First-principles data

WIrCoCu (space group #216), at a pressure of 2 GPa by SevenNet-l3i5 (machine-learned potential) → volume 13.5 Å³ per atom
C<sub>10</sub>H<sub>12</sub>O<sub>8</sub> (space group #2), at a pressure of 1.5 GPa by HSE06+D3(BJ) → volume 8.8 Å³ per atom; vs measured: C10H12O8 (P-1) at ambient pressure: volume = 9.93 Å³/atom (295 K, diffraction)